First-principles data

| formula | symmetry | functional | result | measured |
|---|---|---|---|---|
| LaFeRhGe2 | I-4m2 | r²SCAN | electric field gradient Vzz at La -5.78 ×10²¹ V/m²; asymmetry parameter η of the La EFG tensor 0.06; La NQCC (absolute value) 28.8 MHz; highest nuclear quadrupole resonance frequency of lanthanum 6.17 MHz; electric field gradient Vzz at Fe 1.25 ×10²¹ V/m²; asymmetry parameter η of the Fe EFG tensor 0.51 | - |
| calcium rhodium palladium boride (CaRh2PdB) | P4/mmm, No. 123 | r²SCAN | mean Ca Bader volume 11.7 Å³; mean Rh Bader volume 18.6 Å³; mean Pd Bader volume 18.3 Å³; mean B Bader volume 6.8 Å³ | - |
| Zr4GeTe4 | C2/m, No. 12 | r2SCAN+rVV10 | mean Zr Bader volume 15.7 Å³; mean Ge Bader volume 26.1 Å³; mean Te Bader volume 36.3 Å³ | - |
| BaUPO2 | Cmcm, No. 63 | r²SCAN | U spin moment magnitude (with SOC) 0.75 μB | - |
| MgAuZn4 | Cmcm | r²SCAN | mean Mg Bader volume 6.3 Å³; mean Au Bader volume 23.5 Å³; mean Zn Bader volume 16.8 Å³ | - |
| KNbSiO5 | C2/c, No. 15 | r²SCAN | shortest Si–O distance 1.64 Å; shortest Nb–O distance 1.93 Å; shortest K–O distance 2.47 Å | - |
| cesium americium oxide (Cs4AmO4) | C2/m, No. 12 | r²SCAN | average electron effective mass 4.30 m_0 | - |
| Mg14CdZnO16 | Pmmm | r²SCAN | C11 292 GPa; C12 103 GPa; C13 102 GPa; C22 297 GPa; C23 103 GPa; C33 291 GPa | - |
| Ca-Zn-Sn compound Ca2Zn2Sn3 | Cmcm, No. 63 | r²SCAN | electric field gradient Vzz at Zn -2.61 ×10²¹ V/m²; asymmetry parameter η of the Zn EFG tensor 0.35; Zn NQCC (absolute value) 7.70 MHz; highest nuclear quadrupole resonance frequency of zinc 2.26 MHz | - |
| calcium palladium platinum arsenide (Ca2Pd3PtAs4) | P-4m2, No. 115 | r²SCAN | interband ε2 at 3 eV 8.0; interband ε2 at 5 eV 6.6 | - |
| TaIrZn | P-62m | r²SCAN | Fermi-level DOS including spin-orbit effects 0.65 per eV per atom; cohesion energy calculated with SO coupling 5.60 eV per atom | - |
| SrCuScTe3 | Cmcm | r2SCAN+rVV10 | C44 7.1 GPa; C55 27.4 GPa; C66 37.4 GPa | - |
| barium tin sulfide (BaSnS2) | P2_1/c, No. 14 | r2SCAN+rVV10 | me* along b 0.35 m_0; me* at 13° from the ab-plane normal 1.3 m_0; conduction-band effective mass at 13° from the a axis 1.8 m_0 | - |
| MnPd8Al2 | C2/m | r²SCAN | bulk modulus 165 GPa | - |
| RbAuSb | Imma | r2SCAN+rVV10 | Fermi-level DOS including spin-orbit effects 0.06 per eV per atom | - |
| indium tin oxide (In4Sn3O12) | P1, No. 1 | r²SCAN | C24 8.0 GPa; C25 -15.1 GPa; C26 4.4 GPa; C34 2.6 GPa; C35 19.5 GPa; C36 -19.3 GPa | - |
| scandium indium sulfide (ScIn2S4) | Imma, No. 74 | r²SCAN | bulk modulus 63 GPa | - |
| La2Ir2Si2B | C2/m, No. 12 | r²SCAN | mean atomic volume 19.6 A^3/atom | - |
| W-Cr-Rh compound W2CrRh9 | P4/mmm, No. 123 | r²SCAN | bulk modulus 273 GPa | - |
| calcium manganese selenide (CaMnSe2) | P-3m1, No. 164 | r²SCAN | average electron effective mass 0.66 m_0 | - |
| SrPd2Au3 | P6/mmm | r²SCAN | mean atomic volume 20.1 A^3/atom | - |
| yttrium rhodium iridium phosphide (Y2RhIr3P4) | P-4m2, No. 115 | r²SCAN | ωp 3.53 eV; root mean square (RMS) electron velocity on the Fermi surface 4.21 ×10⁵ m/s; bulk resistivity × electron mean free path 18.9 ×10⁻¹⁶ Ω m²; minimum unscreened plasma frequency 2.91 eV; maximum Drude plasma frequency 3.81 eV; ρλ product along the best axis 16.7 ×10⁻¹⁶ Ω m² | - |
| K5Tl(CO3)Se3 | P-1, No. 2 | r2SCAN shifted to the HSE06 gap | static refractive index n(0) 2.02; electronic contribution to the dielectric constant 4.08; n(589 nm) 2.19; birefringence Δn at long wavelengths 0.122; refractive-index anisotropy at 589 nm 0.166; photon energy at which the direct absorption coefficient reaches 1 μm⁻¹ 2.56 eV | - |
| BaIr2Ge2 | P21/c | r²SCAN | Ge 4p PDOS per atom integrated over occupied states 3.0; band center ε_4p − EF of occupied Ge states -3.71 eV | - |
| NbFeRhPt | Pmmm | r²SCAN | Nb 4d PDOS per atom integrated over occupied states 4.2; band center ε_4d − EF of occupied Nb states -3.47 eV; Fe 3d PDOS per atom integrated over occupied states 6.6; band center ε_3d − EF of occupied Fe states -2.98 eV; Rh 4d PDOS per atom integrated over occupied states 8.3; band center ε_4d − EF of occupied Rh states -3.28 eV | - |
| Rh-Pd-In compound Rh2PdIn3 | P-3m1, No. 164 | r²SCAN | shortest Rh–In distance 2.76 Å; shortest Pd–In distance 2.79 Å | - |
| Mg3PdAl3Si2 | P-62m | r²SCAN | density of states at the Fermi level 0.18 per eV per atom | - |
| Mg-Ir-Sn compound MgIrSn | P4/nmm, No. 129 | r²SCAN | density of states at the Fermi level 0.39 per eV per atom | - |
| Sr-Pd-Ag compound Sr2Pd5Ag12 | R-3m, No. 166 | r²SCAN | density of states at the Fermi level 0.33 per eV per atom | - |
| YbHCl | P4/nmm, No. 129 | r2SCAN shifted to the HSE06 gap with spin–orbit coupling | static refractive index n(0) 2.25; electronic contribution to the dielectric constant 5.08; n(589 nm) 2.58; birefringence Δn at long wavelengths 0.129; refractive-index anisotropy at 589 nm 0.340; photon energy at which the direct absorption coefficient reaches 1 μm⁻¹ 2.27 eV | - |
| thallium thorium fluoride (Tl3ThF7) | Cmcm, No. 63 | r²SCAN | mean atomic volume 17.8 A^3/atom | Tl3ThF7 (P21/m): volume 17.95 Å³/atom (293 K, diffraction) |
| Y4SiS3 | I4/mmm, No. 139 | r²SCAN | real part ε1 of the complex permittivity for 633 nm light 3.2; absorptive part ε2 of the complex permittivity for 633 nm light 5.6 | - |